| formula | symmetry | case | theory | remark | calculated band gap [eV] | expt. |
|---|---|---|---|---|---|---|
| CdHgS2 | P-4m2 | - | HSE06 | - | 1.4 | - |
| tetragonal Fe3Co3Mg2C2 | P4mm | uniaxial ε_[110] = +1%, ε⊥ = 0 | PBEsol | - | 0.0 | - |
| ScGa2AlN4 | P3m1 | +1.2% biaxial strain in the (0001) plane | LDA | - | 2.4 | - |
| Sr2PbGeO6 | Fm-3m | - | PBEsol | - | 0.0 | - |
| K2CdHgI6 | P4/mmm | at 4.5 GPa | LDA | - | 0.0 | - |
| SnPt2S2Te3Se | - | isolated sheet, uniaxial strain of -2.4% parallel to the shortest primitive vector | PBE0@PBE | - | 2.1 | - |
| tetragonal LaNbO4 (lanthanum niobate) | P-4m2 | - | PBE | - | 1.4 | LaNbO4 (C2/c): optical gap = 4.35 eV (from a fit that allows for excitons, at an unstated temperature, by diffuse reflectance, on a powder) |
| trigonal Ni7Ge2Si2 | P3m1 | - | WC | - | 0.0 | - |
| rhombohedral Bi3Sb | R3m | (0001) plane strained biaxially by +0.5% | B3LYP | - | 0.0 | - |
| BaSrTiSnO6 | P4/nmm | - | r2SCAN0 | doubtful: the cells may differ in a second way, such as a distortion that only some of them made, so their differences needn't come from the stated change | 5.4 | - |
| orthorhombic SiPI | Ima2 | - | HSE06 | - | 0.7 | - |
| rhombohedral Cd2SeTe | R3m | - | HSE06@PBE | - | 0.9 | - |
| WMoO6 | - | isolated sheet, biaxial strain ε∥ = -3% | PBE | - | 0.0 | - |
| trigonal VSnTe4 | P-3m1 | - | PBE | - | 0.0 | - |
| TiSiO4 | F-43m | - | HSE06 | - | 5.8 | - |
| RbAu | Pm-3m | -3% biaxial strain in the (001) plane | PBE | - | 0.2 | - |
| monoclinic GaAlO3 | Cm | under uniaxial strain of -0.8% in the [001] direction | HSEsol | - | 5.0 | GaAlO3 (alloy, R-3c): band gap = 6.45 eV (film, XPS energy-loss onset) |
| HfZr2O6 | C2 | -2.4% uniaxial strain along [100] | PBE | - | 4.6 | - |
| trigonal Al3As2Sb | P3m1 | - | RPBE | - | 0.6 | - |
| orthorhombic Sn2ZrTiO6 | Pmm2 | uniaxial ε_[010] = +3%, ε⊥ = 0 | GLLB-SC | - | 2.8 | - |
| Cd6Se5Te | Cm | +2.25% biaxial strain in the (010) plane, other dimensions held | PBE0@PBE | - | 1.6 | - |
| Cd2HgF6 | Immm | - | GLLB-SC | - | 4.6 | - |
| monoclinic Cd4SSe2Te | Pm | (001) plane strained biaxially by -1% | HSE06@PBE | - | 1.0 | - |
| Sn7Ge | P-43m | -1.5% biaxial strain in the (110) plane | PBE | - | 0.0 | - |